Calculated properties

compound & symmetry & case & theory & remark & result & experiment \\
\hline
Sc$_3$InN$_4$ (scandium indium nitride) & Fmmm, orthorhombic & S replacing N (site 2 of 3), 1 out of 16 & LDA (VWN) & - & theoretical widest gap near the Fermi level 0.709 eV; theoretical gap between filled and empty levels 0.000 eV & - \\
rhombohedral bismuth & R-3m, rhombohedral & (11-20) surface plane, 11.5 Å thick layer & DFT (PBE) & doubtful & density of states within about 0.2 eV of the Fermi level 0.130 states/eV per atom & - \\
marcasite-type osmium diphosphide & - & (010) surface plane, 14.7 Å thick layer & hybrid DFT (HSE06) & - & ionization energy 5.93 eV & - \\
Cd8Zn4Se3S5Te4 & P1 & - & DFT (r2SCAN) & - & theoretical band gap 1.16 eV & - \\
monoclinic zirconia & P2$_1$/c, monoclinic & - & DFT (PBE) & - & theoretical band gap 3.65 eV & band gap 5.5 eV \\
PbCl2-type strontium fluoride & - & (001) surface plane, 14.8 Å thick layer & revPBE & - & ionization energy 7.04 eV & SrF2 (Fm-3m): ionisation energy 10.96 eV (printed as work function, Fermi energy plus half the gap) \\
SnSi$_4$C$_3$Ge$_2$ & Cm, monoclinic & neutral C-site vacancy (site 1 of 3), supercell of 30 atoms & DFT (PBE) & - & mean outward shift of the defect site's first shell of neighbours 0.198 Å; largest shift of a host atom 0.748 Å & - \\
KTlAg$_6$Se$_4$ (potassium thallium silver selenide) & Cm, monoclinic & - & DFT (r2SCAN) & - & energy of formation -0.37 eV/atom & - \\